Computed values

| Formula | Symmetry | Case | Functional | Remark | Result | experiment |
|---|---|---|---|---|---|---|
| Ba4As2Te | P-4 | - | HSE06, with r2SCAN's spin-orbit correction | - | computed energy gap of the cell's light-absorbing material 1.60 eV | - |
| AgBaCuSe4Si | I-4 | (100) slab | r2SCAN+rVV10 | - | surface energy γ 0.45 J m-2 | - |
| CuS3Se | P212121 | - | r2SCAN+rVV10 | - | E_form -0.09 eV/atom | - |
| Ni2Pd11Sn3 | P4/mmm | - | DFT (PBEsol) | - | bulk modulus 182 GPa | - |
| C6La8Rh13 | P1 | no spin | r2SCAN meta-GGA | - | V/N 17.9 Å^3/atom | - |
| CGeZn | P-3 | - | r2SCAN meta-GGA | - | E_form 0.06 eV/atom | - |
| MnGeO2(BO3) | P21/c | - | r2SCAN+U | - | crystal density 4.97 g/cc; signed distance to the hull of all other phases (positive above) 22 meV/atom | - |
| AlB2-type scandium diboride | P6/mmm | - | r2SCAN meta-GGA | - | crystal density 3.67 g/cc; signed distance to the hull of all other phases (positive above) -463 meV/atom; cohesive energy 6.37 eV/atom; N(EF) 0.28 per eV per atom | density = 3.642 g/cm³ (AlB2 type) |
| CsFeO2 | P213 | - | HSE06 hybrid DFT | - | V/N 18.9 Å^3/atom | - |
| CaIrO3-type Al2O3 | Cmcm | - | AFQMC on cohesion (against r2SCAN) | - | auxiliary-field quantum Monte Carlo correction to the cohesive energy -0.01 eV/atom | - |
| Mg3TiO5 | R-3m | - | r2SCAN meta-GGA | - | crystal density 3.60 g/cc; signed distance to the hull of all other phases (positive above) 10 meV/atom | - |
| Mg2SiO4 (magnesium orthosilicate) | Pmma | - | HSE06 hybrid DFT | - | computed minimum vertical gap between the valence and conduction bands 6.55 eV | Mg2SiO4 (forsterite, Pnma): band gap = 8.8 eV (298 K, approximate value) |
| KO5PTc | C2 | - | HSE06 hybrid DFT | - | largest atomic magnetic moment 1.35 μ_B; μ_0M_s 0.00 T; energy of the lowest non-ferromagnetic order relative to the ferromagnetic state -317 meV per magnetic atom | - |
| Al2KO6Sb | P1 | - | r2SCAN meta-GGA | - | net magnetization 0.00 μB/atom | - |
| C4Ga5 | P21/c | - | r2SCAN meta-GGA | - | net magnetization 0.00 μB/atom | - |
| As2CoPd9Tl2 | Cmm2 | - | DFT (PBEsol) | the magnetic order is undecided | net magnetization 0.03 μB/atom | - |
| CrMn2S2Te | Ibam | - | HSE06 hybrid DFT | - | computed bandgap energy 2.03 eV | - |
| Cu5P2 | Ibam | no spin | r2SCAN+rVV10 | - | V/N 12.2 Å^3/atom | - |
| B8Ti3W4 | P42mc | - | DFT (PBEsol) | - | shear modulus 235 GPa; E 563 GPa | - |
| NbNi3O6 | C2 | - | r2SCAN+U | - | crystal density 5.39 g/cc; signed distance to the hull of all other phases (positive above) 147 meV/atom | - |
| Sb2O3 (diantimony trioxide) | Fd-3m | - | r2SCAN meta-GGA | - | bulk modulus 17 GPa | bulk modulus = 20 GPa (powder, X-ray diffraction in a diamond anvil cell) |
| CoO3Tc | R-3 | - | r2SCAN+U | - | net magnetization 0.00 μB/atom | - |
| Ga3O4 | C2/m | - | r2SCAN meta-GGA | - | E_form -1.96 eV/atom | - |
| NbCO4 | Cmm2 | - | r2SCAN+rVV10 | - | E_form -2.07 eV/atom | - |